Simulation summary

WMo$_2$Pt (P4/mmm) by PBE → volume 15.6 Å³/atom
CsNaCl2 (P4/mmm) by PBEsol → elastic Debye temperature 176.8 K
Ga2InN3 (I-4m2) by PBEsol → bulk modulus 167 GPa
KPbAs (P6$_3$/mmc) by PET-OMAD-S (machine-learned potential) (remark: without LO-TO splitting) → highest zone-center phonon frequency 130 cm-1
wurtzite aluminum arsenide by PBE → volume 23.6 Å³/atom; vs measured: AlAs (F-43m): volume = 22.67 Å³/atom (diffraction)
Na3LiBr4 (Pm-3m) by SCAN (remark: doubtful: it includes the strain energy of another functional's geometry) → formation energy -1.87 eV/atom
CaF2 (Fm-3m) by HSE06 → computed smallest direct gap 9.762 eV; vs measured: smallest direct gap = 12.1 eV (far-UV reflectance)
Ag (Fm-3m), at 1.5 GPa by PBEsol → mean Fermi velocity 14.17 10⁵ m/s, Drude plasma energy (mean over directions) 9.260 eV, resistivity times mean free path, ρλ (mean over directions) 8.273 10⁻¹⁶ Ω m²; vs measured: Ag (Fm-3m) at ambient pressure: plasma energy = 9.2 eV (Drude fit with constant interband permittivity)